Simulation summary

B1 ScN, +0.8% (001) biaxial strain | PBEsol | volume: 11.3 Å³ per atom; vs lab value: unstrained ScN (Fm-3m): volume 10.94 Å³/atom (diffraction)
rock-salt LuTe [Fm-3m] | PBEsol | volume: 26.3 Å³ per atom; vs lab value: volume 26.48 Å³/atom (diffraction)
Zn3MgO4 [I-42m, no. 121] | AM05 | volume: 11.9 Å³ per atom
ReMoNb2S8 [Pmm2, no. 25], uniaxial strain ε = -1.6% along [100] | GFN1-xTB (tight binding) | volume: 16.0 Å³ per atom